In experiments on unstrained C (graphite, P63/mmc), the band gap is 0.0 eV (0 K). Calculations on graphite (C) (space group P6_3/mmc) (under biaxial strain of +0.5% in the (0001) plane) with LDA yield a calculated band gap Eg of 0.00 eV. Experimentally, Sr2MnMoO6 (P21/c) has an ordered moment of 4.17 μB (for Mn, 1.8 K, neutron powder diffraction). Calculations on monoclinic Sr2MnMoO6 with PBE+U yield a maximum local spin moment of 4.570 μ_B. Experiment gives Ge (Fd-3m) a volume of 22.64 Å³/atom (298 K, diffraction). With Tersoff (force field), we obtain for lonsdaleite Ge an average volume per atom of 22.6 Å³ per atom. With rVV10, we obtain for ReAsBr (space group P-6m2) (lattice parameters set to RePBr values) a calculated band gap Eg of 0.00 eV. Calculations on MoRe (space group R-3m) with r²SCAN (remark: doubtful: it includes the strain energy of another functional's geometry) yield an E_form of 0.24 eV per atom. Calculations on TiSiGeNbO8 (space group I-4m2) with revTPSS (remark: doubtful: it includes the strain energy of another functional's geometry) yield an E_form of -2.32 eV per atom. With PBEsol, we obtain for Ga3AlN4 (space group P3m1) an E_form of -0.80 eV per atom. Calculations on ordered W0.25Mo0.75S2 (space group P-6m2) with rVV10 yield a lowest Γ-point phonon frequency excluding acoustic modes (imaginary reported as negative) of 18.49 cm^-1. With PBEsol, we obtain for FePtNi2 (space group P2/m) a DOS within ~0.4 eV of EF of 0.950 states/eV per atom, a spin polarization near the Fermi level of -49.57 % and a maximum local spin moment of 2.951 μ_B. Calculations on ScAg2 (space group I4/mmm) (+1.5% uniaxial strain along [110], other dimensions held) with r2SCAN+rVV10 yield a DOS within ~0.2 eV of EF of 0.390 states/eV per atom. Calculations on LiO4I (space group I4_1/a) with PBEsol yield an electron effective mass of 0.64 m0. With optB88-vdW, we obtain for Cu2HN (space group R3m) a DOS within ~0.2 eV of EF of 0.150 states/eV per atom and an average Fermi velocity of 2.056 10⁵ m/s.